## cubic spinel Zn2GeO4 (Fd-3m)
DFT (r2SCAN) results
electron effective mass for density of states calculations: 0.26 mₑ
electron effective mass in the lightest direction: 0.27 mₑ
electron effective mass in the heaviest direction: 0.27 mₑ
vertical energy gap from the conduction band edge to the next band up: 1.91 eV
DOS effective mass md* for holes: 5.10 mₑ
lowest hole effective mass in any crystal direction: 2.31 mₑ

## PWO (No. 13)
hybrid DFT (HSE06) results
computed min. direct gap: 3.27 eV
observed: PbWO4 (I41/a): optical gap = 4.3 eV (exciton peak from polarized reflectivity)

## RbCaSb (rubidium calcium antimonide) (No. 129)
r2SCAN+rVV10 results
formation enthalpy: -0.99 eV atom⁻¹

## LiMg2AlS4 (Cmmm)
DFT (r2SCAN) results
volumetric mass density: 2.59 g/cm3
E_compound − E_competing phases: 48 meV atom⁻¹

## epsilon-Au3In
DFT (r2SCAN) results
volumetric mass density: 15.92 g/cm3
E_compound − E_competing phases: 0 meV atom⁻¹
cohesive energy per atom: 3.28 eV atom⁻¹
electronic DOS g(EF): 0.29 per eV per atom

## L21 Ru2TaGa
DFT (PBEsol) results
volumetric mass density: 13.08 g/cm3
electronic DOS g(EF): 0.04 per eV per atom

## Hg5O (mercury oxide) (No. 164)
r2SCAN+rVV10 results
formation enthalpy: -0.08 eV atom⁻¹

## zirconium ditelluride (No. 227)
DFT (r2SCAN) results
volume per atom: 32.5 Å3/atom

## MgMnBr6 (magnesium manganese bromide) (No. 148)
hybrid DFT (HSE06) results
computed min. direct gap: 0.97 eV

## Sn3S2Br2 (C2/m)
r2SCAN+rVV10 results
magnetization M: 0.00 μB/atom

## α-boron suboxide
DFT (r2SCAN) results
total (electronic + ionic) dielectric constant: 6.3

## EuTh2B6C3 (No. 166)
DFT (r2SCAN) results
volumetric mass density: 7.99 g/cm3
E_compound − E_competing phases: 33 meV atom⁻¹
cohesive energy per atom: 6.69 eV atom⁻¹
electronic DOS g(EF): 0.35 per eV per atom